Calculated properties

| crystal | symmetry | functional | result | lab value |
|---|---|---|---|---|
| InRhCe | P-62m | DFT-PBE | V/N 22.2 Å³ per atom | - |
| FeTe2 | Pa-3 | DFT (r2SCAN) | bulk modulus B0 36 GPa | - |
| Mo2WSe6 | Cmcm | r2SCAN+D4 | V/N 20.8 Å³ per atom | - |
| B2SeS2 | Cm | r2SCAN+rVV10 | enthalpy of formation -0.28 eV/atom | - |
| GaHf2 | I4/mcm | DFT-PBE | enthalpy of formation -0.40 eV/atom | - |
| CuBS2 | Pna21 | r2SCANh | net magnetic moment μ 0.00 μB per atom | - |
| CuNiGa4S8 | P-4 | DFT (r2SCAN) | net magnetic moment μ 0.00 μB per atom | - |
| Zn2Ni3NbSb3 | Imm2 | DFT-PBE | computed bandgap energy 0.00 eV | - |
| Mg3As2Cl12 | P3 | hybrid DFT (HSE06) | computed bandgap energy 4.99 eV | - |
| PdCuO2 | I41/amd | DFT (r2SCAN) | V/N 11.6 Å³ per atom | - |
| Co2YB6 | Immm | DFT (r2SCAN) | rigidity modulus 151 GPa; Young's modulus of elasticity 375 GPa | - |
| OsLaSi | P4/nmm | DFT (r2SCAN) | volumetric mass density 9.08 g cm⁻³; E_compound − E_competing phases -45 meV/atom; E_coh 6.28 eV/atom; density of states at the Fermi energy 0.72 per eV per atom | - |
| VFeCoO5 | P-1 | a test of r2SCAN+U's magnetic order (no splitting calculated) | average altermagnetic spin splitting (HSE06) 0.000 eV | - |
| brownmillerite Co2Sr2O5 | Pnma | r2SCAN linear response | Weiss temperature from linear-response exchange parameters -415 K | - |
| MgCaSiH | Pnma | DFT (r2SCAN) | enthalpy of formation -0.29 eV/atom | - |
| Be2Zr3C3 | R3m | DFT (r2SCAN) | volumetric mass density 6.13 g cm⁻³; E_coh 6.68 eV/atom; density of states at the Fermi energy 0.088 per eV per atom | - |
| MgClF | Pnma | DFT-PBE | enthalpy of formation -2.65 eV/atom | - |
| La2C3N6 | R-3c | r2SCAN+rVV10 | rigidity modulus 11.9 GPa; Young's modulus of elasticity 33.7 GPa | - |
| VLi4O4F | P-1 | hybrid DFT (HSE06) | computed lowest direct bandgap 5.70 eV | - |
| Fe4K2O7 | P-31m | r2SCAN+U fit to orders | magnon bandwidth from energy mapping 122 meV; paramagnetic Curie temperature θp by total-energy mapping of magnetic orders -1140 K; spin-wave velocity (total-energy mapping) 30.0 km/s; mean-field Néel temperature T_N from energy mapping 1062 K | - |
| TiYB4 | Immm | DFT (r2SCAN) | volumetric mass density 4.81 g cm⁻³; E_compound − E_competing phases 138 meV/atom; E_coh 6.33 eV/atom; density of states at the Fermi energy 0.24 per eV per atom | - |
| Be2Co3Sc | P6/mmm | DFT-PBE | net magnetic moment μ 0.38 μB per atom | - |
| Ba2TaRhSe6 | P-3m1 | hybrid DFT (HSE06) | computed bandgap energy 0.97 eV | - |
| AgSbS2 | Fd-3m | DFT (r2SCAN) | enthalpy of formation -0.19 eV/atom | AgSbS2 (phase not stated): formation enthalpy -103 kJ/mol (298 K, EMF) |
| Hg2TlAsBr2 | I-42d | r2SCAN+rVV10 | V/N 30.9 Å³ per atom | - |
| CaSO4 | I41/amd | DFT-PBE | enthalpy of formation -2.16 eV/atom | CaSO4 (Cmcm): formation enthalpy -1434 kJ/mol (high-temperature oxide melt solution calorimetry) |
| RbSrFe4As4 | P4/mmm | DFT (r2SCAN) | net magnetic moment μ 0.00 μB per atom | - |
| Be3Ru2Pr | P6/mmm | DFT-PBE | V/N 14.4 Å³ per atom | - |
| Cr3CsSb5 | Amm2 | DFT (r2SCAN) | computed bandgap energy 0.00 eV | - |
| YRbSe2 | P63/mmc | DFT (r2SCAN) | net magnetic moment μ 0.00 μB per atom | - |
| Cs2SiH2Br4 | P4/mmm | G0W0 with the Bethe-Salpeter equation (from r2SCAN) | lowest direct exciton energy (G0W0+BSE) 5.06 eV; computed exciton binding energy Eb accounted for in the optical band gap 1.02 eV | - |
| Na4Li11Nb5O20 | P2/c | hybrid DFT (HSE06) | computed lowest direct bandgap 5.72 eV; volumetric mass density 3.97 g cm⁻³; E_compound − E_competing phases 10 meV/atom | - |